VHf2N3 (Immm, orthorhombic); DFT-r2SCAN; modulus of rigidity (G) 169 GPa; Young's modulus 417 GPa
MgSiO6H6 (P1, triclinic); r2SCAN+rVV10; calculated smallest valence-to-conduction band separation at the same k-point 6.37 eV
Cr3Mg4O13 (P-43m, cubic); r2SCAN+U; calculated smallest valence-to-conduction band separation at the same k-point 3.15 eV
TbCo12B6 (R-3m); DFT-r2SCAN; crystal density 8.34 g/cc; energy relative to the most stable decomposition products 20 meV atom⁻¹; D(EF) 0.58 per eV per atom
Al3LaB (I4mm, tetragonal); DFT-PBE; ΔHf -0.22 eV per atom
PbI2 (P3m1, trigonal); DFT-PBE; crystal density 5.15 g/cc; energy relative to the most stable decomposition products -674 meV atom⁻¹; atomization energy per atom 2.53 eV per atom [measured: PbI2 (P-3m1): cohesive energy = 2.02 eV per atom (heats of formation); PbI2 (hexagonal (brucite type), P-3m1): density = 6.16 g/cm³]
La2O2Se (P21/m, monoclinic); DFT-PBE; magnetization M 0.00 Bohr magnetons per atom
BaBi2O6 (P-31m); DFT-HSE06; calculated band gap Eg 2.82 eV [measured: optical gap = 2.6 eV (diffuse reflectance)]
ZrGeO4 (I41/amd); DFT-r2SCAN; B0 212 GPa [measured: ZrGeO4 (I41/a): bulk modulus = 238 GPa (high-pressure angle-dispersive powder X-ray diffraction)]
Ni4CaNaAs4 (P4/mmm, tetragonal); r2SCAN+rVV10; mean atomic volume 16.0 Å^3/atom
Co3LiO4 (P-3m1, trigonal); r2SCAN+U; crystal density 5.28 g/cc; energy relative to the most stable decomposition products 78 meV atom⁻¹
BiSnK (P63mc, hexagonal); DFT-r2SCAN; ΔHf -0.36 eV per atom